DFT results

When Au1 Cs2 Ge4 Tl1 [Pmmn, no. 59] is calculated with HSE06, the computed least direct gap is 0.60 eV.

In experiments on CdIn2Se4 (P-42m), the smallest direct gap is 1.72 eV (photocurrent spectral response in a photoelectrochemical cell) and the density is 5.54 g/cm³ (tetragonal pseudocubic). When CdIn2Se4 [P-42m] is calculated with HSEsol, the computed least direct gap is 1.76 eV, the density is 5.54 g/cm³ and the energy above competing phases is -22 meV/atom.

We ran HSE06 on Au1 Nb1 O4 Tl2 [C2/m, no. 12] and found that its computed least direct gap is 3.03 eV.

When K1 Na1 Se1 [P-62m, no. 189] is calculated with HSE06, the computed least direct gap is 2.70 eV.

When NaAu3Se2 [P-3m1] is calculated with HSE06, the computed least direct gap is 1.81 eV.

When SrFe2O4 [Cmc21] is calculated with HSE06, the computed least direct gap is 4.64 eV and the density is 4.36 g/cm³.

We ran HSE06 on Ba3HgSn2 [Pmn21] and found that its computed least direct gap is 0.51 eV.

When lead metasilicate (PbSiO3) [Pcca, no. 54] is calculated with HSE06, the computed least direct gap is 4.51 eV.

We ran r2SCAN on Ag1 F5 Ti1 [Imma, no. 74] and found that its computed least direct gap is 2.50 eV.

We ran HSE06 on F5 Mg3 O3 Ta1 [Pmm2, no. 25] and found that its computed least direct gap is 5.45 eV.

Measurements on BeAl2O4 (chrysoberyl, Pnma) find a density of 3.72 g/cm³. Measurements on BeAl2O4 (Pnma) find a band gap of 9.0 eV (approximate value). We ran PBE0 on BeAl2O4 [Fd-3m] and found that its computed least direct gap is 9.45 eV and its density is 3.72 g/cm³.

We ran r²SCANh on NaLi2BeAlS4 [C2] and found that its computed least direct gap is 5.04 eV, its density is 1.95 g/cm³ and its energy above competing phases is 50 meV/atom.

When F6 Sc1 Tl3 [P2_1/c, no. 14] is calculated with PBE0, the computed least direct gap is 6.04 eV, the computed band gap with spin-orbit coupling is 5.70 eV, the density is 6.43 g/cm³ and the energy above competing phases is -4 meV/atom.

We ran HSE06 on Li1 Lu2 Na1 O4 [R3m, no. 160] and found that its computed least direct gap is 5.04 eV, its density is 7.12 g/cm³ and its energy above competing phases is 39 meV/atom.

When scandium arsenate (ScAsO4) [I4_1/a, no. 88] is calculated with HSE06, the computed least direct gap is 5.84 eV.

We ran HSE06 on tripotassium phosphate (K3PO4) [I-42m, no. 121] and found that its computed least direct gap is 5.57 eV.